Simulation summary

Crystal & Space group & Method & Result & measured \\
\hline
CrB-type NiPr & - & LAK & unit-cell parameter a 3.942 Å; b lattice parameter 11.059 Å; unit-cell parameter c 4.359 Å & a = 3.831, b = 10.543, c = 4.369 Å (diffraction, on the paper's own axes) \\
A15 SiV$_3$ & Pm-3n, cubic & AM05 & heat of formation -0.54 eV atom⁻¹ & formation enthalpy -36.9 kcal/mol (298 K) \\
Heusler GaMn$_2$V & - & B3LYP & spin moment at the Mn site 3.83 Bohr magnetons; spin moment at the V site 2.38 Bohr magnetons & ordered moment 1.28 μB (for Mn, with roughly 8% anti-site disorder, at 6 K, by neutron diffraction), ordered moment 0.7 μB (for V, with roughly 8% anti-site disorder, at 6 K, by neutron diffraction) \\
fcc Cu & - & optB86b-vdW & longitudinal velocity of sound 4.96 km s⁻¹; transverse sound velocity v$_t$ 2.44 km s⁻¹; T$_{Debye}$ 353 K & longitudinal speed of sound 5.01 km/s (298 K), transverse speed of sound 2.26 km/s (293 K, isotropic solid), Debye temperature 343 K (calorimetric, low temperature) \\